{"formula": "CuZnGeSi2As5", "sg": "P1", "xc": "HSE06", "computed band-gap energy [eV]": 1.09}
{"formula": "Ti2O3", "sg": "P-4m2", "xc": "PBEsol", "volume [Å³ per atom]": 9.0, "measured": "Ti2O3 (R-3c): volume = 10.44 Å³/atom (diffraction)"}
{"formula": "Ba2NbN3", "sg": "Cmc2_1", "xc": "r2SCAN+rVV10", "ΔE_f [eV/atom]": -1.26}
{"formula": "LuBC", "sg": "Cmcm", "xc": "linear response in PBEsol", "electron-phonon coupling strength": 0.29}
{"formula": "Li2BaSiS4", "sg": "I-42m", "case": "temperature: 300", "xc": "Boltzmann equation in r2SCAN", "directionally averaged lattice contribution to the thermal conductivity at room temperature (DFT, r2SCAN) [W m-1 K-1]": 3.16, "minimum over directions of the lattice thermal conductivity κ_l at room temperature from r2SCAN Boltzmann transport [W m-1 K-1]": 2.96, "ratio of maximum to minimum directional lattice thermal conductivity at room temperature from the Boltzmann transport equation with the r2SCAN functional": 1.10, "average phonon linewidth-to-frequency ratio at room temperature from the Boltzmann transport equation with r2SCAN [%]": 2.6, "off-diagonal share of the lattice thermal conductivity at room temperature from r2SCAN Boltzmann transport [%]": 5}
{"formula": "LiCu4Br5", "sg": "Imm2", "xc": "r2SCAN", "ρ_calc [g/cm3]": 4.76, "E_compound − E_competing phases [meV per atom]": 42, "cohesive energy per atom [eV/atom]": 2.99}
{"formula": "K2Li(SCN)3", "sg": "Pna21", "xc": "r2SCAN", "ΔE_f [eV/atom]": -0.52}
{"formula": "PdPt4InSi", "sg": "P4/mmm", "xc": "r2SCAN", "r2SCAN resistivity of a square wire of width 8 nm at room temperature [μΩ·cm]": 23.2}